DFT results

Within HSE06, Ti<sub>2</sub>In (space group Cmcm) ((001) in-plane biaxial strain of -2.25%, no out-of-plane cell relaxation) is found to have a calculated band gap of 0.0 eV.
LiCdInSe3 (space group P1) was studied in HSE06, where its calculated band gap equals 2.0 eV.
Within HSE06, FrTl2TaO4 (space group I-42m) is found to have a calculated band gap of 2.0 eV.
TaNbSi (space group Fmmm) was studied in HISS, where its calculated band gap equals 0.0 eV.
As measured, unstrained Sr2CuO3 (single-chain cuprate, Immm) has a band gap of 1.5 eV. distrontium cuprate (Sr<sub>2</sub>CuO<sub>3</sub>) (space group Immm) (+2% strain along the [001] axis, no transverse cell relaxation) was studied in HISS, where its calculated band gap equals 0.0 eV.
In the lab, CdSiAs2 (I-42d) shows a band gap of 1.6 eV. chalcopyrite cadmium silicon arsenide was studied in DD-r²SCANH, where its calculated band gap equals 1.4 eV.
Measurements on TlI (Cmcm) find a band gap of 2.8 eV. Within optPBE-vdW, thallous iodide (TlI) (space group P2<sub>1</sub>/m) is found to have a calculated band gap of 2.2 eV.
Mg<sub>2</sub>Sc<sub>2</sub>N<sub>2</sub>SO (space group I4/mmm) was studied in HISS, where its calculated band gap equals 2.6 eV.